CoSi2 [No. 140] (at the lattice parameters of CoGe2) was studied in HSE12, where its theoretical band-gap energy equals 0.00 eV.
Within DD-r2SCANH, baddeleyite-type TiO2 [No. 14] ([100], [010] shear strain component = +4.5%) is found to have a theoretical band-gap energy of 3.96 eV. In experiments on unstrained TiO2 (anatase, I41/amd), the band gap is 3.14 eV (powder, single-beam photoacoustic spectroscopy).
PbSWO6 [No. 143] was studied in HSE, where its theoretical band-gap energy equals 4.11 eV.
NbO [No. 221] ([111] axis strained uniaxially by +1%) was studied in HSE, where its theoretical band-gap energy equals 0.00 eV. Experimentally, unstrained NbO (Pm-3m) has a band gap of 0 eV (a metal, no gap).
Within N12-SX, Mg2Rh [I4/mcm] is found to have a theoretical band-gap energy of 0.00 eV.
Within MVS, Cd2HgS2Te [Imm2] (+3% biaxial strain in the (010) plane) is found to have a theoretical band-gap energy of 1.34 eV.
Within HSE, Al2BP3 [No. 156] ([0001] axis strained uniaxially by +2%) is found to have a theoretical band-gap energy of 1.70 eV.
Within HSE, Be3Zn3S5Se [No. 156] (-1% biaxial strain parallel to (0001)) is found to have a theoretical band-gap energy of 2.90 eV.
CsRhSe2 [No. 160] was studied in HSE, where its theoretical band-gap energy equals 1.86 eV.
Within PBEsol+U+SOC, Ba10MgCd [No. 139] is found to have a theoretical band-gap energy of 0.00 eV.
ScInSe2 [No. 160] was studied in HSE, where its theoretical band-gap energy equals 0.51 eV.
Within GGA-PBEsol, CdZn3O4 [P-4m2] is found to have a theoretical band-gap energy of 0.18 eV. Experimentally, CdZn3O4 (alloy, P63mc) has a band gap of 2.46 eV (film, near-band-edge luminescence).